Simulation summary

DFT (PBEsol) gives Fe8Co3Pt2Ni3 in Amm2 a net magnetization of 1.8 μ_B/atom.
DFT (PBEsol) predicts that Hf5TaAg2 in P-4m2 (-2.4% uniaxial deformation along [001]) has an average volume per atom of 19 Å³ per atom.
BLYP gives CdZrN2 in P3m1 a conduction-band effective mass of 0.24 m₀.
DD-r2SCANH predicts that C46H26Br6N8O12 in P-1 (at a pressure of 2 GPa) has a theoretical energy band gap of 3.1 eV.
hybrid DFT (HSE06) predicts that FeGa2Al6 in P-62m has an elastic stiffness coefficient c13 of 62.37 GPa, an elastic stiffness coefficient c33 of 103.8 GPa, an elastic stiffness coefficient c44 of 41.78 GPa, a largest local magnetic moment (spin contribution) of 1.348 μ_B, a VRH Poisson's ratio of 0.311 and a longitudinal wave speed cL in a polycrystal of 5.587 km/s.
AM05 predicts that AuCuBi2O2Se2 in P-4m2 (remark: doubtful: the gap is so narrow that the bands may be crossed or inverted) has a theoretical minimum vertical band gap of 0.195 eV.
WC gives ZrTa6C7 in C2/m ((001)-plane biaxial strain: +3%, cell clamped out of plane) a N(E) within ~0.4 eV of EF of 0.319 states/eV per atom.
hybrid DFT (HSE06) gives TiNb2Si3Ge3 in C2 an average volume per atom of 15 Å³ per atom.
DFT (LDA) gives delafossite silver aluminate in R-3m a theoretical energy band gap of 1.5 eV. Experimentally, it has a band gap of 3.2 eV (3-layer polytype, powder, diffuse reflectance).
SevenNet-l3i5 (machine-learned potential) predicts that ZrAuF6 in Fm-3m has an average volume per atom of 20 Å³ per atom.
DFT (LDA) predicts that hexagonal boron nitride (under biaxial strain of -3% in the (0001) plane) (remark: doubtful) has a mh* (harmonic average over directions) of 0.867 m₀.
PET-OMat-S (machine-learned potential) predicts that Ca2LaPt2PdSn3 in Amm2 has an average volume per atom of 23 Å³ per atom.
MACE-MPA-0 (machine-learned potential) predicts that BeCdSnO4 in P-42c has an average volume per atom of 14 Å³ per atom.
TM gives Zr2TiTe6 in C2/m a N(E) within ~0.2 eV of EF of 0.343 states/eV per atom.
HSE06+D3 gives sulfur dioxide in Aea2 (at a pressure of 1 GPa) a theoretical energy band gap of 4.3 eV.
hybrid DFT (HSE06) gives Mg6ZnGa2 in P-62m (remark: without LO-TO splitting) a top zone-centre optical mode of 249 1/cm.
DFT (r2SCAN) gives NiAgCuAl5 in P3m1 an average volume per atom of 15 Å³ per atom.
GAM predicts that Sr2RhFeSi2 in P-4m2 has an average volume per atom of 24 Å³ per atom.
DFT (r2SCAN) predicts that BaCaIn2Bi4 in Imma (remark: doubtful) has a N(E) within ~0.4 eV of EF of 0.351 states/eV per atom.
CHGNet 0.3.0+D3(BJ) (machine-learned potential) gives Pt3SSe5 in P31m (+1.5% uniaxial deformation along [11-20]) (remark: doubtful: it relaxed to a cell whose proportions differ from the given one's by over 8%) an average volume per atom of 19 Å³ per atom.
MS1 predicts that CaSF6 in C2/m has a theoretical energy band gap of 4.2 eV.
DFT (PBEsol) predicts that palladium sulfide in P63/mmc (remark: doubtful) has an avg. Fermi velocity vF of 3.551 10⁵ m/s.
hybrid DFT (HSE06) gives Mn2Al in I4/mmm (under biaxial strain of -1% in the (110) plane) a N(E) within ~0.2 eV of EF of 0.733 states/eV per atom, an avg. Fermi velocity vF of 3.349 10⁵ m/s, an E_strain of 1.975 meV per atom and an average in-plane normal stress (+ tensile, − compressive) of -3.880 GPa.
PET-MAD-S 1.6 (machine-learned potential) gives LiCuZnHfS4 in P222 (ε = +2% along [010], all other strain components zero) an E_strain of 1.847 meV per atom and a uniaxial tensile stress (negative in compression) of 1.430 GPa.